1. zinc-blende BP (F4̄3m, no. 216), Sb-on-B substitution, 1 in 27: DFT-r2SCAN lattice constant a 4.587 Å, mean distance from the doped site to its 4 nearest neighbours 2.373 Å, change in volume per atom 3.344 %
2. ordered HfS₀.₂₅Se₁.₇₅ (Pm, no. 6): r²SCAN+D3(BJ) lattice constant a 6.466 Å, lattice constant b 3.739 Å, lattice constant c 12.36 Å
3. (110)-oriented RuPd₅GeSi₂ surface (Amm2, no. 38), 6.9 Å film: r²SCAN-L density of states within about 0.2 eV of the Fermi level 0.485 states/eV per atom
4. (100)-oriented CSi₇ surface (C2/m, no. 12), 7.5 Å film: DFT-PBEsol density of states within about 0.2 eV of the Fermi level 0.316 states/eV per atom
5. Be₂FeRuSi₂ (Amm2, no. 38): DFT-r2SCAN volume 10.4 Å³ per atom
6. Sc₂NiIn₂Sn₄ (Cmmm, no. 65): DFT-PBEsol density of states within about 0.2 eV of the Fermi level 0.535 states/eV per atom
7. Sc₂Co₃Cu₃Au (Cm, no. 8): MACE-MPA-0 (machine-learned potential) highest zone-centre vibration of the computed cell 247.2 cm⁻¹
8. Nb₄BC₇ (P6̄m2, no. 187): DFT (LDA) density of states within about 0.4 eV of the Fermi level 0.367 states/eV per atom
9. Ba₂OsH₆ (Fm3̄m, no. 225), neutral Os monovacancy, 36-atom cell: DFT-PBEsol net spin moment of the cell 2 μB, largest spin moment on one atom 0.516 μB
10. FeRh₅Pt₄ (P4/mmm, no. 123), Ni-on-Pt substitution (site 2 of 2), 25% Ni: GAM (remark: not the ground state) density of states within about 0.4 eV of the Fermi level 1.445 states/eV per atom, spin polarisation near the Fermi level -18.76 %, net spin moment of the cell 8.392 μB, largest spin moment on one atom 3.222 μB
11. Ba₃Si₂As₄ (C2/c, no. 15), P-on-As substitution (next to 2 Si), 1 in 16: r²SCAN+rVV10 (remark: doubtful: it includes the strain energy of another functional's geometry) substitution energy -0.04 eV
12. A15 Nb₃Sn (Pm3̄n, no. 223), Co-on-Sn substitution, 1 in 8: DFT-PBEsol density of states within about 0.4 eV of the Fermi level 1.126 states/eV per atom
13. Sr2Au3Ga6 (P-62m): r²SCAN+rVV10 (remark: doubtful: it includes the strain energy of another functional's geometry) formation energy -0.54 eV per atom
14. ZrGeSSe3 (Cmc21), sheet, 2 layers: PET-OMat-S+D3(BJ) (machine-learned potential) cleavage energy 0.44 J/m²
15. Pd₃Au₈ (C2/m, no. 12), neutral Pd monovacancy (next to 11 Au and 1 Pd), 33-atom cell, Au-rich: DFT-r2SCAN formation energy 0.49 eV
16. WRu₂Ir (Cmcm, no. 63): DFT-PBEsol bulk modulus 359 GPa
17. ZnSnGeO5 (C2/c): DFT-HSE06 calculated band gap 3.76 eV
18. (112̄0)-oriented KBS₂ surface (R3̄c, no. 167), 7.8 Å film: DFT-HSE06 mean distance to the nearest neighbour 2.113 Å, distance between the film's outermost nuclei 6.884 Å, shortest distance between two atoms 1.758 Å
19. (101̄0)-oriented Hf₆GaP₂ surface (P6̄2m, no. 189), 12.3 Å film: optB88-vdW density of states within about 0.2 eV of the Fermi level 0.821 states/eV per atom
20. (101̄0)-oriented Sr₂Cu₃Al₆ surface (P6̄2m, no. 189), 13.4 Å film: DFT-HSE06 (remark: doubtful: it includes the strain energy of another functional's geometry) surface energy 0.85 J/m²
21. (010)-oriented LaPdCuSn₂ surface (P2₁/m, no. 11), 8.9 Å film: AM05 work function 3.72 eV
22. HgB₂C₈N₈ (P3̄m1, no. 164): r²SCAN+D3(BJ) lattice constant a 7.821 Å, lattice constant c 5.896 Å; vs expt.: a = 7.817, c = 6.017 Å
23. Y₂Co₄Si₃P (P4mm, no. 99), neutral Y monovacancy (next to 8 Co, 4 P and 4 Si), 40-atom cell: DFT-r2SCAN (remark: doubtful: the average over energy may be far from the value at the Fermi level itself, and can even change the other way) spin polarisation near the Fermi level 13.20 %
24. (010)-oriented InGaPSb surface (Cm, no. 8), 8.5 Å film: DFT-HSE06 electron affinity 3.67 eV
25. CoRhAs₂ (Pmn2₁, no. 31): DFT-r2SCAN calculated band gap 0.00 eV
26. Cu₂CdSnTe₄ (Fmm2, no. 42): DFT-HSE06 calculated band gap 0.66 eV
27. ZrMnZn₃Cu (R3m, no. 160): HSEsol magnetic moment 0.34 μB per atom
28. Li2BaSrSb2 (P-3m1), neutral Sr-on-Ba antisite, 24-atom cell: DFT-r2SCAN calculated widest gap near the Fermi level 1.098 eV, calculated gap between filled and empty levels 1.098 eV
29. NiAgCu₂ (R3m, no. 160): DFT-PBEsol lattice constant a 2.625 Å, lattice constant c 50.37 Å, density 9.735 g/cm³, mean distance to the nearest neighbour 2.509 Å, shortest distance between two atoms 2.459 Å
30. (010)-oriented Ta₄NbGe₃ surface (I4/mcm, no. 140), 10.1 Å film: SevenNet-l3i5 (machine-learned potential) surface energy 2.04 J/m²
31. CoAg (P3̄m1, no. 164), Fe-on-Co substitution (3-fold site), 25% Fe: r²SCAN+rVV10 density of states within about 0.4 eV of the Fermi level 0.598 states/eV per atom, spin polarisation near the Fermi level -55.71 %, net spin moment of the cell 8.694 μB, largest spin moment on one atom 3.059 μB
32. BeCd₂SeTe₂ (Imm2, no. 44): DFT-HSE06 calculated band gap 1.70 eV